Simulation summary

CaSe in Fm-3m
functional: MS2
average volume per atom: 26 Å^3/atom

WTe2, ultrathin sheet
functional: WC
ionisation energy: 4.7 eV

trigonal RuNi3Cu2Al4 in P3m1
functional: PBE
E_f: -0.3 eV atom⁻¹

tetragonal Na2Zn2O3 in P43212, +2% biaxial (100) strain at constant perpendicular cell length
functional: r2SCAN
hole effective mass m_h* harmonically averaged over directions: 0.992 m_e
strain-induced change in total energy: 5.890 meV atom⁻¹
mean in-plane normal stress in the tension-positive convention: 3.503 GPa

cubic Sr2HfPbO6 in Fm-3m
functional: PBEsol
remark: without LO-TO splitting
highest phonon wavenumber at q = 0 (without LO–TO splitting): 812 1/cm

rhombohedral ordered Hg0.5Zn0.5S0.5Se0.5 in R3m, at 4 GPa
functional: PBEsol0
calculated smallest direct gap: 1.295 eV

trigonal Te in P3121
functional: PET-OMAD-S (machine-learned potential)
lowest ω_opt(Γ) (< 0 if imaginary): 79.53 1/cm

trigonal Cd3P2 in P-3m1
functional: r2SCAN
average volume per atom: 22 Å^3/atom
measured: Cd3P2 (Pn-3m): volume = 22.25 Å³/atom (diffraction)

orthorhombic Ti3Al5 in Pmmm, +3% biaxial (001) strain at constant perpendicular cell length
functional: rSCAN
electronic density of states near the Fermi level (within about 0.2 eV): 0.552 states/eV per atom

orthorhombic Li3Ag3Sn2 in Pmm2, under biaxial strain of +2% in the (001) plane
functional: PBE
electronic density of states near the Fermi level (within about 0.2 eV): 0.266 states/eV per atom
strain-induced change in total energy: 3.758 meV atom⁻¹
mean in-plane normal stress in the tension-positive convention: 1.576 GPa

monoclinic ScCu2InO4 in C2/m, under biaxial strain of +3% in the (010) plane
functional: MACE-MPA-0 (machine-learned potential)
strain-induced change in total energy: 18.13 meV atom⁻¹
mean in-plane normal stress in the tension-positive convention: 6.909 GPa

orthorhombic LaAg2 in Imma, under biaxial strain of +3% in the (010) plane
functional: PBEsol
distance from La to its farthest first-shell neighbor: 3.469 angstrom
lattice strain perpendicular to the (010) planes: -4.154 %

hexagonal CrNbS4 in P-6m2
functional: LDA
remark: doubtful
lowest ω_opt(Γ) (< 0 if imaginary): 30.01 1/cm

cubic K2PdF6 in Fm-3m
functional: PBEsol
B_0: 20 GPa

cubic NdCrO3 in Pm-3m
functional: PET-OMat-S (machine-learned potential)
average volume per atom: 12 Å^3/atom
measured: volume = 11.77 Å³/atom (diffraction)

CoBr2, ultrathin sheet, +1.6% uniaxial strain along the shortest lattice vector
functional: WC
electronic density of states near the Fermi level (within about 0.2 eV): 1.614 states/eV per atom
spin polarisation near the Fermi level: -84.42 %
highest spin moment of any atom: 2.390 Bohr magnetons